Calculated properties

## zinc blende CdSe
optB86b-vdW results
a: 6.136 Å
observed: a = 6.05 Å (cubic, 300 K)

## Pb2(VO)3(SeO3)5 [Pnma]
PBE results
a: 17.542 Å
length of lattice vector b: 10.912 Å
length of lattice vector c: 9.207 Å
observed: a = 17.013, b = 10.71, c = 9.059 Å (293 K, diffraction, on the paper's own axes)

## CeVO4 [I41/amd]
PBE+U results
a: 7.367 Å
length of lattice vector c: 6.480 Å
observed: a = 7.399, c = 6.496 Å (300 K, powder XRD)

## Heusler Ru2TiSn
HSE06 results
a: 6.224 Å

## C49 ZrSi2
rev-vdW-DF2 results
a: 3.697 Å
length of lattice vector b: 14.777 Å
length of lattice vector c: 3.673 Å
observed: a = 3.72, b = 14.76, c = 3.67 Å (diffraction, on the paper's own axes)

## BaV2O5(SeO3) [Pnma]
r²SCAN+D3 results
a: 13.901 Å
length of lattice vector b: 5.357 Å
length of lattice vector c: 8.941 Å
observed: a = 13.929, b = 5.379, c = 8.985 Å (296 K, diffraction, on the paper's own axes)

## AlB2-type NbB2 [P6/mmm]
BLYP results
a: 3.114 Å
length of lattice vector c: 3.425 Å
observed: a = 3.1, c = 3.3 Å (hexagonal)

## orthorhombic CsPbBr3
r²SCAN0 results
a: 8.439 Å
length of lattice vector b: 11.780 Å
length of lattice vector c: 8.113 Å
observed: a = 8.244, b = 11.735, c = 8.198 Å (293 K, diffraction, on the paper's own axes)

## rock-salt TaC [Fm-3m]
MS2 results
a: 4.443 Å
observed: a = 4.455 Å (rock-salt (B1), most probable value of several determinations)

## EuTiO3 [Pm-3m]
vdW-DF2 results
a: 3.988 Å
observed: a = 3.897 Å (perovskite type)

## hcp Tm
rev-vdW-DF2 results
a: 3.517 Å
length of lattice vector c: 5.459 Å
observed: a = 3.538, c = 5.554 Å (α, 298 K)

## Heusler Ni2TaAl
r2SCAN results
a: 5.931 Å
observed: a = 5.96 Å

## BaZnF4 [Cmc21]
vdW-DF-cx results
a: 4.223 Å
length of lattice vector b: 14.501 Å
length of lattice vector c: 5.806 Å
observed: a = 4.197, b = 14.546, c = 5.839 Å (295 K, diffraction, on the paper's own axes)

## half-Heusler LiCdP [F-43m]
r²SCAN+D4 results
a: 6.068 Å
observed: a = 6.087 Å (experimental value quoted from Pearson's Handbook)

## columbite CoNb2O6
RPBE results
a: 14.362 Å
length of lattice vector b: 5.860 Å
length of lattice vector c: 5.102 Å
observed: a = 14.148, b = 5.712, c = 5.045 Å (diffraction, on the paper's own axes)

## Ag2MoO4 [Fd-3m]
HSEsol results
a: 9.231 Å
observed: a = 9.26 Å (spinel)